Simulation summary

compound; space group; case; expt.; method; remark; cell volume per atom [A^3/atom]
GeSnO4; Pmn21; -; -; rigid-ion Morse (force field); -; 11
CdI2-type iridium ditelluride; -; +0.75% biaxial strain in the (11-20) plane; unstrained IrTe2 (C2): volume = 23.77 Å³/atom (100 K, diffraction); rev-vdW-DF2; -; 26
TaSiC2; #186; -; -; SevenNet-0 (machine-learned potential); doubtful: it relaxed to a cell whose proportions differ from the given one's by over 8%; 12
Co2Sr2O5; #123; no spin; Co2Sr2O5 (Ima2): volume = 13.36 Å³/atom (diffraction); GGA-PBE; -; 12